First-principles data

formula, space group, case, theory, remark, result, observed
antiperovskite SnSr3O, Pm-3m, "(001) biaxial strain, ε = -1.2%", MACE-MPA-0 (machine-learned potential), -, lowest Γ-point phonon frequency excluding acoustic modes (imaginary reported as negative) 76.99 cm⁻¹, -
Pb2Ru, I4/mcm, at p = 4.5 GPa, OFR2, -, mean density of states in a window of roughly ±0.2 eV centred on E_F 0.811 states/eV per atom, -
MnVRb2F6, Fm-3m, -, MACE-MPA-0 (machine-learned potential), -, incompressibility 55 GPa, -
AuPdYMg, F-43m, -, r²SCAN, -, volumetric mass density 8.768 g cm⁻³; average nearest-neighbour interatomic distance 2.948 angstrom; unit-cell parameter a 6.808 angstrom; average of the 8 shortest interatomic distances from the Au site 2.948 angstrom, -
Mg2CdZnO4, I-42m, -, PBEsol, -, ΔH_f -1.93 eV atom⁻¹, -
CaSr2BaSe4, Cmmm, "(010) biaxial strain, ε = -1.5%", r²SCAN, -, maximum first-shell Sr–neighbour separation r_max 3.162 angstrom; strain perpendicular to the (010) plane 0.509 %, -
YLuAl2O6, R-3, -, LDA, doubtful: it includes the strain energy of another functional's geometry, ΔH_f -3.56 eV atom⁻¹, -
ScK2RbBr6, R3, -, vdW-DF2, -, mean atomic volume 39.1 Å^3/atom, -
NaCuHgGeSSe3, P1, -, r²SCAN, -, volumetric mass density 5.258 g cm⁻³; average nearest-neighbour interatomic distance 2.406 angstrom; unit-cell parameter a 5.851 angstrom; b lattice parameter 5.910 angstrom; c lattice constant 7.015 angstrom; average of the 4 shortest interatomic distances from the Ge site 2.356 angstrom, -
L12 AlNi3, -, uniaxial strain ε = +2% along [001], PBEsol, -, net magnetization 0.17 Bohr magnetons per atom, "unstrained AlNi3 (L12, Pm-3m): saturation moment per atom = 0.0575 μB"
Sc4In2N, I4/mmm, -, MACE-MPA-0 (machine-learned potential), -, mean atomic volume 20.8 Å^3/atom, -
CsClF2, Pnnm, -, r²SCAN, -, unit-cell parameter a 5.544 angstrom; b lattice parameter 7.644 angstrom; c lattice constant 4.983 angstrom; volumetric mass density 3.245 g cm⁻³; average nearest-neighbour interatomic distance 2.160 angstrom; mean separation ⟨d⟩ between chlorine and its 2 closest neighbors 1.870 angstrom, -
TiSi2C3, P3m1, -, TM, doubtful, CBM effective mass 0.84 m_e, -
FeSi2, Fm-3m, "+3.6% (001) biaxial strain, out-of-plane dimension fixed", PBEsol, "doubtful: differences from other cells or methods may come from unequal k-meshes, smearings or other settings", lowest Γ-point phonon frequency excluding acoustic modes (imaginary reported as negative) 260.0 cm⁻¹, -
Pb4CGe3, P-4m2, -, PBEsol, -, mean atomic volume 28.0 Å^3/atom, -
Ca6ZrS8, Fm-3m, -, MVS, -, CBM effective mass 0.69 m_e, -
AgMoHf2, P4/mmm, -, LDA, -, lowest Γ-point phonon frequency excluding acoustic modes (imaginary reported as negative) 82.46 cm⁻¹, -
Zr2AuGa, P4/mmm, -, HSE06, -, calculated band gap 0.00 eV, -
ScCuSe2, I-42d, -, PET-OMat-S (machine-learned potential), -, "C44 12.15 GPa; isotropic Poisson ratio (VRH) 0.422; speed of sound (longitudinal, polycrystalline) 3.971 km/s; v_t (polycrystal) 1.461 km/s; Debye temperature Θ_D from the average sound velocity 169.7 K", -
Zn4SeS2Te, I-4, "(100) biaxial strain, ε = +2%", r²SCAN, -, static ε_r 9.8, -
In2Al2P3As, R3m, "+3% biaxial strain in the (0001) plane, other dimensions held", GFN1-xTB (tight binding), without LO-TO splitting, highest optical phonon frequency at Γ 365 cm⁻¹, -
Sr2SbAsH2, Pm, -, AFQMC, -, atomisation energy per atom 3.032 eV atom⁻¹, -
InFeBa2O6, Fm-3m, -, HSE06, not the ground state, "isotropic Poisson ratio (VRH) 0.250; speed of sound (longitudinal, polycrystalline) 6.127 km/s; v_t (polycrystal) 3.537 km/s; Debye temperature Θ_D from the average sound velocity 496.6 K", -
Sr2Ag2HfSe5, C2/m, -, r²SCAN, -, incompressibility 58 GPa, -
Mo3Nb2Hf, Cmmm, keeping the TiNb2Mo3 lattice, r²SCAN, without LO-TO splitting, highest optical phonon frequency at Γ 249 cm⁻¹, -
Al4GaP5, I-4, "+1.6% (001) biaxial strain, out-of-plane dimension fixed", r²SCAN, -, strain energy per atom 6.416 meV atom⁻¹; ⟨σ_∥⟩ (tension positive) 3.097 GPa, -
rock-salt HfN, Fm-3m, -, PBEsol, -, mean density of states in a window of roughly ±0.4 eV centred on E_F 0.293 states/eV per atom, -
C15 NbCr2, Fd-3m, +1% biaxial strain in the (001) plane, PBEsol, -, mean atomic volume 13.6 Å^3/atom, unstrained NbCr2 (Fd-3m): volume = 14.13 Å³/atom (diffraction)
PtRh2Cu, I4/mmm, -, r²SCAN+SOC, -, ΔH_f -0.03 eV atom⁻¹, -
In2Se5S, P1, uniaxial strain ε = -1% along [001], rVV10, without LO-TO splitting, highest optical phonon frequency at Γ 270 cm⁻¹, -
NbTa5, P4/mmm, -, r²SCAN+rVV10, -, mean density of states in a window of roughly ±0.2 eV centred on E_F 1.319 states/eV per atom, -
CaSrBa2Te4, I4/mmm, -, PBEsol, -, incompressibility 35 GPa, -